Computed values

| Formula | Symmetry | System | Theory | Remark | Result | experiment |
|---|---|---|---|---|---|---|
| TiAl3-type TaNi3 | - | ε_biax = -1.2% in the (100) plane | r2SCAN | - | average DOS within approximately ±0.2 eV of the Fermi level 0.364 states/eV per atom; average electron speed at the Fermi level 4.543 10⁵ m/s; strain energy per atom 3.354 meV per atom; mean in-plane stress (negative in compression) -3.798 GPa | - |
| InGa4PAs4 | R3m, No. 160 | biaxially strained by +1.5% in the (0001) plane, cell otherwise fixed | HSE06 | without LO-TO splitting | highest-frequency Γ mode without LO–TO splitting 358 cm^-1 | - |
| InAlS2 | I4/mcm, No. 140 | - | PBEsol | - | bulk modulus 40 GPa | - |
| K2NaSc3Se6 | Cm, No. 8 | - | PBEsol | - | bulk modulus 44 GPa | - |
| LuH2Se2Cl | P2_1/m, No. 11 | - | HSE06 | doubtful: two programs disagree under PBEsol | conventional unit cell angle β 104.1 ° | - |
| ZrGaSi2 | I4/mmm | - | HSE06 | - | wavenumber of the lowest-lying optical phonon at the Brillouin zone centre (negative if imaginary) 83.73 cm^-1 | - |
| Na2MgCl4 | Cmmm | - | r2SCAN+D3(BJ) | - | cell volume per atom 23.3 A^3/atom | - |
| scheelite-type CaMoO4 | I4_1/a, No. 88 | uniaxial strain ∥ [110]: +3% | PBEsol | without LO-TO splitting | highest-frequency Γ mode without LO–TO splitting 876 cm^-1 | unstrained CaMoO4 (scheelite, I41/a): highest zone-centre phonon = 880 cm⁻¹ (powder, Raman) |
| MgS | F-43m | - | DD-r2SCANH | - | calculated bandgap 5.69 eV | - |
| BAl3Sb4 | R3m | at 0.5 GPa | r2SCAN | - | lattice constant a 4.199 Å; c lattice constant 41.65 Å; theoretical density 4.533 g/cm3; mean NN distance 2.520 Å; shortest Al–neighbor distance in the first coordination shell 2.613 Å; longest Al bond length in the first coordination shell 2.670 Å | - |
| rhombohedral BiFeO3 | R3c | +2% biaxial strain in the (10-10) plane, other dimensions held | PET-OMat-S (machine-learned potential) | - | strain energy per atom 6.739 meV per atom; mean in-plane stress (negative in compression) 3.894 GPa | - |
| In4BiSb2Se | I-42m, No. 121 | ε_biax = +2% in the (100) plane | LDA | without LO-TO splitting | highest-frequency Γ mode without LO–TO splitting 171 cm^-1 | - |
| Ba4P2O | Cmce, No. 64 | ε_biax = -0.5% in the (001) plane | optB88-vdW | - | strain energy per atom 0.278 meV per atom; mean in-plane stress (negative in compression) -0.288 GPa | - |
| MgScCuPt | P4mm, No. 99 | - | PBEsol | - | average DOS within approximately ±0.2 eV of the Fermi level 0.510 states/eV per atom; ħω_p (directional average) 5.963 eV; in-plane Drude plasma frequency 5.820 eV; intraband plasma energy for polarisation parallel to the c axis 6.240 eV; ρ × λ (directional average) 9.697 10⁻¹⁶ Ω m²; resistivity–mean free path product in the basal plane 10.46 10⁻¹⁶ Ω m² | - |
| AgBS2 | I-42d, No. 122 | - | r2SCAN | - | cell volume per atom 16.1 A^3/atom | - |
| rhombohedral Bi2Te3 | R-3m | -3% uniaxial strain along [11-20] | SevenNet-l3i5+D3(BJ) (machine-learned potential) | - | cell volume per atom 33.3 A^3/atom | unstrained Bi2Te3 (R-3m): volume = 33.87 Å³/atom (diffraction) |
| AgGaSSe | I212121 | on the lattice of AgInSSe | GW (G0W0@r2SCAN) | - | calculated bandgap 1.47 eV | AgGaSSe (alloy, I-42d): band gap = 2.33 eV (nanostructure, UV-vis absorption edge extrapolation) |
| InGa3AsP3 | R3m, No. 160 | - | r2SCAN | - | wavenumber of the lowest-lying optical phonon at the Brillouin zone centre (negative if imaginary) 51.71 cm^-1 | - |
| Ba2In2O5 | Ima2 | +1% biaxial strain in the (001) plane | PBEsol | without LO-TO splitting | highest-frequency Γ mode without LO–TO splitting 620 cm^-1 | - |
| AlB2 | P6/mmm | +2.4% uniaxial strain along [11-20], other dimensions held | r2SCAN | doubtful; without LO-TO splitting | highest-frequency Γ mode without LO–TO splitting 978 cm^-1 | unstrained AlB2 (hexagonal AlB2-type, P6/mmm): highest zone-centre phonon = 980 cm⁻¹ (Raman scattering) |
| Sn2Pb5Si | P3m1, No. 156 | - | MS2 | - | average DOS within approximately ±0.2 eV of the Fermi level 0.253 states/eV per atom | - |
| SbAlPAs | Cc | - | MACE-MPA-0 (machine-learned potential) | - | wavenumber of the lowest-lying optical phonon at the Brillouin zone centre (negative if imaginary) 45.73 cm^-1 | - |
| CsK2InCl6 | R3 | -2% biaxial strain in the (0001) plane | PBEsol | - | calculated lowest direct bandgap 3.948 eV | - |
| SiP | R-3m, No. 166 | ε_biax = +1% in the (0001) plane | r2SCAN+D3(BJ) | - | strain energy per atom 2.663 meV per atom; mean in-plane stress (negative in compression) 2.113 GPa | - |